Computed values

Al₅P₃AsSb [R3m]
functional: r²SCAN+rVV10
volume per atom: 22 Å^3/atom

TiAl3-type Pd₃In, uniaxial strain ∥ [110]: +2.25%
functional: PBEsol
volume per atom: 16 Å^3/atom

Cd₂La₂Sb₂N [I4/mmm]
functional: PBEsol
volume per atom: 25 Å^3/atom

Cd₂Zn₃S₃Se₂ [Imm2], +1% isotropic strain within the (010) plane
functional: r²SCAN+D3(BJ)-ATM
volume per atom: 23 Å^3/atom

Pd₇Te [Fm3̄m]
functional: r2SCAN
volume per atom: 16 Å^3/atom

HfNbC [R3m]
functional: PBEsol
volume per atom: 15 Å^3/atom

BaMgO2 [Pmma]
functional: r2SCAN
remark: doubtful: two programs disagree under PBEsol
volume per atom: 19 Å^3/atom

SrCO₃ [Imm2]
functional: LDA
volume per atom: 13 Å^3/atom
observed: SrCO3 (Pnma): volume 12.84 Å³/atom (diffraction)

Ti₅In [P6̄2m]
functional: PBEsol
volume per atom: 17 Å^3/atom

Ba₂ZrNbO₆ [Fm3̄m], 6 GPa
functional: PBEsol
volume per atom: 14 Å^3/atom

AlInN₂ [P4̄m2], uniaxial strain ∥ [100]: +2%
functional: PBEsol
volume per atom: 13 Å^3/atom

Te [Cmmm]
functional: r²SCAN+D3(BJ)
remark: doubtful: the cell's symmetry or starting geometry may have kept it from a lower structure
volume per atom: 32 Å^3/atom
observed: Te (P3121): volume 33.99 Å³/atom (diffraction)

Te₄Sb₃AsSe₂ [Cm]
functional: r²SCAN+D3(BJ)
volume per atom: 30 Å^3/atom

HfZr₃V₄Sn₄ [Amm2]
functional: HSE03
remark: doubtful: the cells may differ in a second way, such as a distortion that only some of them made, so their differences needn't come from the stated change
volume per atom: 19 Å^3/atom

Ta2Mo [P-3m1]
functional: HSE06
volume per atom: 17 Å^3/atom

SrYAl₄ [F4̄3m], -1% isotropic strain within the (110) plane
functional: HSE12s+SOC
volume per atom: 21 Å^3/atom

LaPt₄Pd [F4̄3m]
functional: PET-MAD-S 1.6 (machine-learned potential)
volume per atom: 18 Å^3/atom

In2Al2As3Sb [R3m], +1% uniaxial strain along [1-100]
functional: rev-vdW-DF2
volume per atom: 28 Å^3/atom

Mg₂Cd₂STe₃ [Cm], 1 GPa
functional: WC
volume per atom: 30 Å^3/atom

NaGaO₂ [R3̄m], +3% isotropic strain within the (0001) plane
functional: LDA
volume per atom: 10 Å^3/atom
observed: unstrained NaGaO2 (Pna21): volume 13.12 Å³/atom (diffraction)

YZn₂Al [R3̄m]
functional: r2SCAN
volume per atom: 19 Å^3/atom

KLaS₂ [R3̄m]
functional: PBEsol
volume per atom: 28 Å^3/atom
observed: volume 28.79 Å³/atom (300 K, diffraction)

NbRu₅Si₄ [P4/mmm]
functional: PBEsol
volume per atom: 13 Å^3/atom

ZrPdAg [P4/nmm]
functional: HSE06
volume per atom: 18 Å^3/atom

Na₂In₂SiGe₃O₁₂ [P1]
functional: SevenNet-0 (machine-learned potential)
volume per atom: 13 Å^3/atom

MgGa₂SiN₄ [I4̄2m], 6 GPa
functional: r2SCAN
volume per atom: 11 Å^3/atom

Ga3Al2N4P [Cm], +1% biaxial strain in the (010) plane
functional: PBEsol
volume per atom: 13 Å^3/atom

VPd2Ag [P4/mmm]
functional: PBEsol
volume per atom: 15 Å^3/atom

Cd2MgZn3S6 [P1]
functional: r2SCAN
volume per atom: 22 Å^3/atom

Ru₇Ir [Cmm2]
functional: PET-MAD-S 1.6 (machine-learned potential)
volume per atom: 14 Å^3/atom

Ti2CuPd5 [I4/mmm]
functional: PBEsol
volume per atom: 14 Å^3/atom

Be₂Ge₂PAs₃ [C2]
functional: SCAN0
volume per atom: 19 Å^3/atom